First-principles data

| crystal | symmetry | system | theory | remark | average volume per atom [Å³ per atom] | experiment |
|---|---|---|---|---|---|---|
| WRhPtNi intermetallic | I-4m2 | - | PET-OMat-S (machine-learned potential) | - | 14.0 | - |
| ordered Ca0.2Sr0.8 | R-3m | - | PBEsol | - | 48.7 | - |
| Pb1 Pt1 S3 Se1 | C2/m | - | r2SCAN | - | 24.7 | - |
| magnesium lead sulfide MgPb4S5 | R3m | - | r2SCAN | - | 31.8 | - |
| Ti3MoRu4 intermetallic | P4/mmm | - | PBEsol | - | 14.2 | - |
| AgAl7 intermetallic | C2/m | - | PBEsol | - | 16.2 | - |
| Ca2Mg2Si3Ge3 | Pm | - | LDA | - | 22.3 | - |
| As2 Ga3 In2 P3 | R3m | +1.5% biaxial strain parallel to (11-20) | HSE06 | - | 24.0 | - |
| barium indium phosphide BaIn2P2 | R-3m | - | PET-OMat-S (machine-learned potential) | - | 28.7 | BaIn2P2 (P21/m): volume 26.92 Å³/atom (90 K, diffraction) |
| inverse spinel magnesium gallate | Imma | - | PBEsol | - | 10.2 | - |
| Nb4Ni intermetallic | Fmmm | P = 12 GPa | HSE06 | - | 15.4 | - |
| YGe3 | Cmcm | +2.4% biaxial strain in the (010) plane | r2SCAN | - | 21.4 | - |
| Cu1 O2 S1 Si1 | Pmc2_1 | - | r2SCAN+D3(BJ) | - | 14.1 | - |
| ScCu3AuSn intermetallic | R3m | - | PET-MAD-S 1.6 (machine-learned potential) | - | 15.9 | - |
| F1 Mg1 O2 Sb1 | P2_1/m | uniaxial strain ε = -1% along [001] | r2SCAN+rVV10 | - | 13.1 | - |
| TiRuPt intermetallic | P6_3/mmc | - | PBEsol | - | 14.5 | - |
| lithium cadmium phosphide LiCdP | P6_3mc | - | r2SCAN | - | 18.9 | - |
| barium silver bromide BaAg2Br8 | I422 | uniaxial strain ε = +2% along [110] | PET-MAD-S 1.6 (machine-learned potential) | doubtful: it relaxed to a cell whose proportions differ from the given one's by over 8% | 34.3 | - |
| As1 Ge1 Se1 | Pnna | -1.5% biaxial strain parallel to (001) | PET-MAD-S 1.6+D3(BJ) (machine-learned potential) | - | 25.3 | unstrained As1 Ge1 Se1 (Pnna): volume 24.94 Å³/atom (diffraction) |
| WVSiGe3 | Cm | - | r2SCAN | - | 14.3 | - |
| HfAuIn intermetallic | Cmcm | - | PET-MAD-S 1.6 (machine-learned potential) | - | 21.5 | - |
| anatase (titanium dioxide) | - | - | PET-OMat-S+D3(BJ) (machine-learned potential) | - | 11.5 | volume 11.35 Å³/atom (298 K, diffraction) |
| Sc2LaCu intermetallic | P4mm | - | PBEsol | - | 23.1 | - |
| AuRhCu2 intermetallic | P4/mmm | - | vdW-DF-cx | - | 13.4 | - |